Computed values

Measurements on CdSe (F-43m) find a zone-centre TO phonon of 169 cm⁻¹ (zincblende, 300 K). B3PW91 gives zinc-blende CdSe (remark: without LO-TO splitting) a highest zone-center phonon of 162 cm-1.
MACE-MPA-0 (machine-learned potential) predicts that Bi2Sb4O8Se (P-1, triclinic) has a formation energy of -1.3 eV/atom.
Measurements on unstrained VPt3 (I4/mmm) find a saturation moment per atom of 0.025 μB (4.2 K, high-field magnetization to 150 kOe). PBEsol predicts that D022 VPt3 (uniaxial strain ε = +0.75% along [110]) has a magnetic moment of 0.1 μB/atom.
PBEsol predicts that AgAlB4 (Immm, orthorhombic) (remark: without LO-TO splitting) has a highest zone-center phonon of 846 cm-1.
PBEsol gives Al2PAs (P21/m, monoclinic) (cell parameters taken from Ga2PAs) a computed band gap of 0.3 eV.
r²SCAN predicts that WPd2Ag (P4/mmm) (+0.75% biaxial strain in the (001) plane) (remark: without LO-TO splitting) has a highest zone-center phonon of 207 cm-1.
PBEsol predicts that W3Fe (Cmmm, orthorhombic) has a bulk modulus of 283 GPa.
r²SCAN predicts that BaCaCdSb2 (Cmc21, orthorhombic) has a volume of 33 Å³/atom.
MACE-MPA-0 (machine-learned potential) predicts that Fe3PtMn2 (Cmmm, orthorhombic) has a bulk modulus of 120 GPa.
PBEsol predicts that Ba2ScAsO6 (Fm-3m) has a longitudinal speed of sound in a polycrystal of 6.808 km/s, a transverse speed of sound in a polycrystal of 4.021 km/s and an elastic Debye temperature of 569.3 K.
r2SCAN+rVV10 predicts that Sc6Tl2InS3 (C2/m, monoclinic) has a formation energy of -1.4 eV/atom.
As measured, unstrained SrTe (Fm-3m) has a smallest direct gap of 3.6 eV (optical spectroscopy). GW (G0W0@r2SCAN) predicts that SrTe (P63/mmc, hexagonal) (uniaxial strain ε = +1.2% along [11-20]) has a computed band gap of 3.2 eV.
HSE06 predicts that MgNi3Ag2 (P-3m1) has a density of states within about 0.2 eV of the Fermi level of 0.243 states/eV per atom, a shear modulus (Hill average) of 38.64 GPa, a Young's modulus (Hill average) of 104.8 GPa, an elastic constant C11 of 209.6 GPa, an elastic constant C12 of 88.53 GPa and an elastic constant C13 of 67.20 GPa.
r²SCAN gives MgLu2SnO6 (R-3, rhombohedral) a volume of 12 Å³/atom.
r²SCAN gives Sc3GaO (Pm-3m, cubic) (cell parameters taken from Sc3FeO) a density of states within about 0.2 eV of the Fermi level of 0.603 states/eV per atom.
r²SCAN gives MgZn4Se2Te3 (R3m, rhombohedral) (uniaxial strain ε = +2% along [1-100]) an energy relative to the unstrained cell of 2.125 meV/atom and a uniaxial stress, positive in tension of 1.259 GPa.
PET-OMAD-S (machine-learned potential) predicts that Sc2InYN4 (R-3m, rhombohedral) has an elastic constant C44 of 100.6 GPa, a Poisson's ratio (Hill average) of 0.236, a longitudinal speed of sound in a polycrystal of 7.452 km/s, a transverse speed of sound in a polycrystal of 4.382 km/s and an elastic Debye temperature of 627.1 K.
r2SCAN+rVV10 predicts that ScCo3B2 (P6/mmm) (+1% uniaxial strain along [11-20]) has a density of states within about 0.2 eV of the Fermi level of 0.502 states/eV per atom, an energy relative to the unstrained cell of 0.952 meV/atom and a uniaxial stress, positive in tension of 3.014 GPa.
SCAN+rVV10 gives Be (P63/mmc, hexagonal) (shear strain of +5.4% between the [0001] and [11-20] directions) a density of states within about 0.2 eV of the Fermi level of 0.064 states/eV per atom, a Drude plasma energy (mean over directions) of 5.850 eV, a resistivity times mean free path, ρλ (mean over directions) of 19.01 10⁻¹⁶ Ω m², an energy relative to the unstrained cell of 13.04 meV/atom and a shear stress of 9.746 GPa.
r²SCAN predicts that In2AlGaB2As6 (P1, triclinic) has a hole mass (harmonic mean over directions) of 0.137 m_e.
When unstrained SrFeO3 (cubic perovskite, Pm-3m) is measured, the ordered moment is 2.7 μB (for Fe, 77 K, stoichiometric, helical order). r²SCAN gives cubic perovskite SrFeO3 ((110) biaxial strain, ε∥ = +3%, ε⊥ = 0) a density of states within about 0.2 eV of the Fermi level of 0.122 states/eV per atom, a spin polarisation near the Fermi level of 66.10 %, a largest spin moment on one atom of 3.406 μB, an energy relative to the unstrained cell of 23.04 meV/atom and a mean in-plane stress, positive in tension of 10.33 GPa.
In the lab, AuAl (monoclinic B31, P21/m) shows a band gap of 0 eV (metallic, no gap). HSE06 gives AuAl (Pnma) a computed band gap of 0.0 eV.
PBEsol gives AgIn3As2Se2 (P-4m2, tetragonal) a formation energy of -0.3 eV/atom.
PET-OMat-S (machine-learned potential) gives FeNbF6 (Fm-3m, cubic) (-0.5% (001) biaxial strain) an energy relative to the unstrained cell of 0.494 meV/atom and a mean in-plane stress, positive in tension of -0.941 GPa.
WC predicts that Ta3ZrW2C3 (P3m1, trigonal) has a density of states within about 0.2 eV of the Fermi level of 0.486 states/eV per atom.
LDA gives Pb3Sn3SeS5 (Cm) a volume of 25 Å³/atom.
PBEsol predicts that Cs4Au2SbP (Amm2, orthorhombic) has a computed smallest direct gap of 1.038 eV.
PBEsol predicts that Nb3TiCN3 (P4mm) has a bulk modulus of 320 GPa.
r²SCAN predicts that SnSi5 (P3m1, trigonal) has a formation energy of 0.1 eV/atom.
MACE-MPA-0 (machine-learned potential) gives Ba2AuO2Cl (R-3m, rhombohedral) (remark: without LO-TO splitting) a highest zone-center phonon of 508 cm-1.
PBEsol predicts that ZnGaAlSeTe3 (P1, triclinic) has a lowest optical phonon at the zone centre (negative if imaginary) of 61.08 cm⁻¹, a mean electronic relative permittivity of 9.229 and a long-wavelength refractive index (mean over directions) of 3.038.
PET-OMat-S (machine-learned potential) gives HfTaNbAu (I4/mmm, tetragonal) a volume of 19 Å³/atom.